Calculated properties

DFT-HSE06 predicts that Li2RuIn intermetallic [F-43m, cubic] has a c44 of 50.98 GPa and a Poisson's ratio νH in the Hill approximation of 0.345. DFT-r2SCAN gives gadolinium cobalt germanide (GdCo2Ge2) [I4/mmm, tetragonal] (remark: not the ground state) a volume of 15.7 Å³ per atom. r2SCAN0 gives tin zinc sulfide (SnZnS2) [R3m, rhombohedral] a theoretical E_gap of 2.34 eV. MS-B86bl gives titanium manganese telluride (TiMnTe4) [P-3m1, trigonal] (at 2 GPa) a net magnetic moment μ of 0.50 μB per atom. DFT-r2SCAN gives NiO (nickel(II) oxide) [R-3m, rhombohedral] (uniaxial strain ε = -0.75% along [11-20]) a highest phonon frequency at q = 0 for the cell used in the calculation of 521.5 cm-1, a largest atomic spin magnetic moment of 1.591 μ_B, an E_strained − E_unstrained of 0.385 meV per atom and a uniaxial normal stress (compression negative) of -1.823 GPa. Experiment gives unstrained NiO (rhombohedral, R-3m) an ordered moment of 2 μB (for Ni, neutron diffraction). DFT (LDA) predicts that H2ILa [P-3m1, trigonal] (shear strain of +3.6% between the [11-20] and [0001] directions) has a frequency of the lowest Γ-point optical mode (negative values denote imaginary frequencies) of 31.96 cm-1. DFT-r2SCAN gives sodium calcium magnesium arsenide (Na2CaMgAs2) [P-4m2, tetragonal] a formation energy per atom of -0.84 eV atom⁻¹. PET-MAD-S 1.6 (machine-learned potential) predicts that TiS2 (titanium disulfide) [P4_2/mnm, tetragonal] (at 4 GPa) (remark: without LO-TO splitting) has a highest phonon wavenumber at q = 0 (without LO–TO splitting) of 424 cm-1. DFT-r2SCAN gives TiNbZn intermetallic [Imm2, orthorhombic] (at the lattice parameters of TiNbAl) a mean nearest-neighbour (NN) spacing of 2.814 Å and a Zn-site bond length averaged over the 12 nearest neighbours of 2.885 Å. DFT-r2SCAN gives CuGa2Ni2RuTa2 [C222, orthorhombic] (at the lattice parameters of V2CuRuNi2Ga2) an average DOS within approximately ±0.2 eV of the Fermi level of 0.433 states/eV per atom. DFT-r2SCAN predicts that cobalt gallium germanide (CoGaGe) [P4/nmm, tetragonal] has an average DOS within approximately ±0.4 eV of the Fermi level of 0.346 states/eV per atom, a spin polarization near the Fermi level of 9.63 % and a largest atomic spin magnetic moment of 0.731 μ_B. vdW-DF2 predicts that W5Mo intermetallic [P4/mmm, tetragonal] has a volume of 17.0 Å³ per atom. DFT-r2SCAN gives Sr2PbO4-type cadmium stannate a frequency of the lowest Γ-point optical mode (negative values denote imaginary frequencies) of 76.91 cm-1, a Tr(κL)/3 at room temperature of 6.948 W/(m·K) and an isotopically pure lattice thermal conductivity κ_pure at room temperature, averaged over x, y and z of 7.024 W/(m·K). MACE-MPA-0 (machine-learned potential) predicts that ScTl2InCl6 [R3] has a c44 of 6.62 GPa, a Poisson's ratio νH in the Hill approximation of 0.348, a polycrystalline longitudinal elastic wave velocity vl of 2.363 km s⁻¹, a transverse acoustic velocity vT in polycrystalline form of 1.140 km s⁻¹ and a θD from elastic constants of 117.8 K. DFT-r2SCAN gives Cd4S4TeZn [Imm2, orthorhombic] (remark: without LO-TO splitting) a highest phonon wavenumber at q = 0 (without LO–TO splitting) of 286 cm-1. DFT-PBEsol predicts that Ca3SnF2 [Cmcm] (+1.6% biaxial strain in the (001) plane) has an E_strained − E_unstrained of 2.709 meV per atom and a mean biaxial stress (tension positive) of 1.189 GPa. DFT-r2SCAN predicts that ordered Hf0.5Zr0.5O2 [P-4m2, tetragonal] (shear strain of +4.5% between the [001] and [110] directions) has an E_strained − E_unstrained of 1.608 meV per atom and a stress in shear of 1.096 GPa. rMS-RPBEl predicts that ILiPbSe [R3m, rhombohedral] has a CBM effective mass of 0.36 m_e. vdW-DF3-opt1 gives ordered ZrTe0.75Se0.25 [I4mm, tetragonal] a formation energy per atom of -1.01 eV atom⁻¹. PET-MAD-S 1.6 (machine-learned potential) predicts that Cs2PbCl4Br2 [I4/mmm] has a formation energy per atom of -1.57 eV atom⁻¹. DFT (LDA) predicts that β-silicon nitride (under uniaxial strain of -2.25% in the [11-20] direction, other dimensions fixed) has an E_strained − E_unstrained of 6.758 meV per atom and a uniaxial normal stress (compression negative) of -9.422 GPa. HSEsol predicts that 3R-tantalum disulfide [R3m, rhombohedral] has an average DOS within approximately ±0.2 eV of the Fermi level of 0.614 states/eV per atom and a Fermi velocity averaged over the Fermi surface of 3.333 10⁵ m/s. DFT-PBEsol predicts that FeB (iron monoboride) [Cmcm, orthorhombic] (remark: without LO-TO splitting) has a highest phonon wavenumber at q = 0 (without LO–TO splitting) of 744 cm-1. DFT-PBEsol predicts that Ta4Nb5 [P-3m1] (remark: without LO-TO splitting) has a highest phonon wavenumber at q = 0 (without LO–TO splitting) of 202 cm-1. DFT-HSE06 gives AsB4P2Sb [P-4m2, tetragonal] a theoretical Eg^dir of 1.527 eV. DFT-r2SCAN gives rubidium platinum sulfide (Rb2PtS2) [Immm, orthorhombic] an a-axis lattice constant of 3.651 Å, a unit-cell parameter b of 7.329 Å, a unit-cell edge length c of 9.886 Å, a volumetric mass density of 5.401 g/cm3 and a mean nearest-neighbour (NN) spacing of 2.784 Å. Measurements on it find a = 3.64, b = 7.33, c = 9.87 Å (diffraction, on the paper's own axes). optB86b-vdW gives Mg4S4SeTeZn2 [Cm, monoclinic] a volume of 23.8 Å³ per atom. DFT-r2SCAN gives CsTaO3 (cesium tantalate) [Pm-3m, cubic] a volumetric mass density of 8.654 g/cm3, a mean nearest-neighbour (NN) spacing of 2.225 Å, an a-axis lattice constant of 4.110 Å and a Cs-site bond length averaged over the 12 nearest neighbours of 2.906 Å. DFT-HSE06 predicts that GeHfO8Si2 [Immm, orthorhombic] has a formation energy per atom of -2.62 eV atom⁻¹. DFT-HSE06 gives Mg2Zr2Cd intermetallic [I4/mmm, tetragonal] a frequency of the lowest Γ-point optical mode (negative values denote imaginary frequencies) of 96.28 cm-1. DFT-r2SCAN gives NiCuAl intermetallic [Cmcm, orthorhombic] (-2.4% biaxial strain parallel to (010)) an a-axis lattice constant of 2.993 Å, a unit-cell parameter b of 12.06 Å, a unit-cell edge length c of 3.767 Å, a volumetric mass density of 7.292 g/cm3, a mean nearest-neighbour (NN) spacing of 2.409 Å and a min. Ni–1NN distance of 2.409 Å. r2SCAN+D3(BJ) gives Li3NbO4 (lithium orthoniobate) [I-42m, tetragonal] a reciprocal of the direction-averaged inverse hole effective mass of 2.205 m_e.